Task: estimate the PET-OMAD-S (machine-learned potential) result for rock-salt LaS (Fm-3m) (at 1 GPa).
Answer: V/N 24.4 A^3/atom
In the lab, LaS (Fm-3m) at ambient pressure shows a volume of 25.08 Å³/atom (diffraction).

Q: What does DFT-PBEsol give for ordered Ga0.5Al0.5P (P3m1, #156)?
A: The V/N is 20.3 A^3/atom.

Task: estimate the DFT (r2SCAN) result for cubic K2SiF6 (Fm-3m) (-1.5% uniaxial strain along [111]).
Answer: V/N 14.3 A^3/atom
When unstrained K2SiF6 (Fm-3m) is measured, the volume is 14.99 Å³/atom (diffraction).

Task: estimate the DFT-PBE result for HfSiO4 (F-43m).
Answer: V/N 23.0 A^3/atom
When HfSiO4 (I41/amd) is measured, the volume is 10.73 Å³/atom (diffraction).

Task: estimate the DFT-PBE result for B2 IrAl (Pm-3m) (at 2.5 GPa).
Answer: V/N 13.6 A^3/atom

Task: estimate the PET-OMat-S (machine-learned potential) result for B4 magnesia.
Answer: V/N 12.2 A^3/atom
In the lab, MgO (Fm-3m) shows a volume of 9.35 Å³/atom (300 K, diffraction).

Q: What does DFT (r2SCAN) give for Sr2HfZrO6 (P4/mmm, #123)?
A: The V/N is 14.1 A^3/atom.

Task: estimate the DFT (r2SCAN) result for ordered Ge0.75Si0.25 (P-4m2, #115) (-1% strain applied along the [001] axis).
Answer: V/N 22.1 A^3/atom

Task: estimate the PBE+D3(BJ) result for Ga4Te2SeS (P3m1).
Answer: V/N 26.5 A^3/atom

Q: What does DFT-PBEsol give for Al4HfTiO10 (Amm2, #38) ((001) plane strained biaxially by -1.2%)?
A: The V/N is 10.4 A^3/atom.

Task: estimate the PBE+D3(BJ) result for Sb2Se2Te (R3m) (-1.5% biaxial strain in the (0001) plane).
Answer: V/N 27.5 A^3/atom
Experiment gives unstrained Sb2Se2Te (R3m) a volume of 28.79 Å³/atom (diffraction).

Task: estimate the Stillinger-Weber (force field) result for ordered CdS0.5Se0.5 (Pm, #6) (-1.5% strain applied along the [100] axis).
Answer: V/N 26.0 A^3/atom

Q: What does DFT-PBE give for low quartz (silicon dioxide)?
A: The V/N is 13.4 A^3/atom.
In the lab, it shows a volume of 12.62 Å³/atom (diffraction).

Task: estimate the PBE+D3(BJ) result for Sn3ZnO4 (Amm2, #38).
Answer: V/N 17.4 A^3/atom

Task: estimate the rigid-ion Morse (force field) result for Ge3SiO8 (Cmmm).
Answer: V/N 9.1 A^3/atom

Q: What does EAM (force field) give for hcp elemental silver (P63/mmc, #194)?
A: The V/N is 17.2 A^3/atom.
Measurements on Ag (P63/mmc) find a volume of 17.81 Å³/atom (diffraction).

Task: estimate the DFT-PBE result for breithauptite (nickel antimonide) (P63/mmc, #194).
Answer: V/N 17.6 A^3/atom
In experiments on it, the volume is 17.22 Å³/atom (diffraction).

Task: estimate the r2SCAN+rVV10 result for calcite-type gallium borate.
Answer: V/N 8.5 A^3/atom
As measured, it has a volume of 8.53 Å³/atom (100 K, diffraction).

Q: What does MACE-MPA-0 (machine-learned potential) give for BaSi2 (P6/mmm)?
A: The V/N is 25.7 A^3/atom.
Experimentally, it has a volume of 26.87 Å³/atom (diffraction).

Q: What does DFT (LDA) give for CoNi3GeSi3 (Pm)?
A: The V/N is 11.8 A^3/atom.

Task: estimate the PBE+D3 result for HAsSe3 (R-3, #148).
Answer: V/N 18.3 A^3/atom

Q: What does DFT (r2SCAN) give for Ba2TiNbO6 (P4/mmm, #123)?
A: The V/N is 13.3 A^3/atom.

Task: estimate the DFT-PBEsol result for CuNi7 (Fm-3m, #225).
Answer: V/N 10.5 A^3/atom

Task: estimate the DFT-PBE result for ScLuO3 (P3m1, #156).
Answer: V/N 12.2 A^3/atom

Task: estimate the DFT-PBEsol result for Pb3Ru2S7 (C2/m, #12) (external pressure of 1 GPa).
Answer: V/N 20.2 A^3/atom

Task: estimate the DFT-PBE result for Cr4Tl13Sb4 (I-4m2, #119).
Answer: V/N 29.2 A^3/atom

Q: What does RPBE give for LiBiHfZrO6 (I-4, #82)?
A: The V/N is 13.7 A^3/atom.

Q: What does DFT-PBEsol give for Sr2HfSnO6 (P4/mmm, #123)?
A: The V/N is 13.6 A^3/atom.

Task: estimate the DFT-PBE result for Ag4In7Sb (R3m, #160).
Answer: V/N 25.6 A^3/atom

Task: estimate the DFT-PBEsol result for GdCo3B2 (P6/mmm).
Answer: V/N 10.6 A^3/atom
Experiment gives it a volume of 11.15 Å³/atom (diffraction).

Q: What does r2SCAN+D3(BJ) give for ordered Ga0.5Al0.5As (P3m1, #156) (P3m1 ordered phase, 50% dissimilar pairs)?
A: The V/N is 22.6 A^3/atom.

Task: estimate the SevenNet-l3i5 (machine-learned potential) result for CuF (P63mc).
Answer: V/N 11.8 A^3/atom